Calculated properties

Calculations on electron carriers in Li5NBr2 (Immm, orthorhombic) with HSE06 + SOC yield a Seebeck coefficient at 300 K (doping 1e+18 per cm³) of -365 μV/K, a Seebeck coefficient at 300 K (doping 1e+19 per cm³) of -179 μV/K and a Seebeck coefficient at 300 K (doping 1e+20 per cm³) of -52 μV/K. Calculations on La3NiPd2Sn3 (P-62m, hexagonal) with r2SCAN yield a rms displacement at 298 K (La, c) of 0.083 Å, a rms displacement at 298 K (La, perpendicular to c) of 0.086 Å, a rms displacement at 298 K (Ni, c) of 0.084 Å, a rms displacement at 298 K (Ni, perpendicular to c) of 0.107 Å, a rms displacement at 298 K (Pd, c) of 0.102 Å and a rms displacement at 298 K (Pd, perpendicular to c) of 0.105 Å. Calculations on Mn3Fe2Ge3 (P63/mcm, hexagonal) with r2SCAN yield a mean on site force constant (Mn) of 107 N/m, a mean on site force constant (Fe) of 147 N/m and a mean on site force constant (Ge) of 166 N/m. Calculations on mobile holes (h⁺) in double perovskite Sr2CaTeO6 with r2SCAN + SOC (remark: The holes are so heavy that they may hop rather than move in bands, which the calculation assumes) yield a Seebeck coefficient at 900 K (doping 1e+18 per cm³) of 914 μV/K, a Seebeck coefficient at 900 K (doping 1e+19 per cm³) of 716 μV/K, a Seebeck coefficient at 900 K (doping 1e+20 per cm³) of 517 μV/K and a Seebeck coefficient at 900 K (doping 1e+21 per cm³) of 320 μV/K. Calculations on barium hexafluoroarsenate (P1, triclinic) with r2SCAN+rVV10 yield a nearest neighbours (As–F) of 1.68 Å and a nearest neighbours (Ba–F) of 2.76 Å. With r2SCAN, we obtain for spinel trizirconium tetranitride a mean longitudinal polar phonon of 74 meV. With r2SCAN+U, we obtain for Zn3CoFe8O16 (P-4m2) a vibrational free energy (50 K) of 65 meV/atom, a vibrational free energy (100 K) of 64 meV/atom, a vibrational free energy (200 K) of 57 meV/atom, a vibrational free energy (298 K) of 42 meV/atom, a vibrational free energy (600 K) of -41 meV/atom and a vibrational free energy (1000 K) of -205 meV/atom. With r2SCAN+rVV10, we obtain for BaAg2SnSe4 (I222) a volume of 27.8 Å³/atom. Experimentally, it has a volume of 27.81 Å³/atom (298 K, diffraction).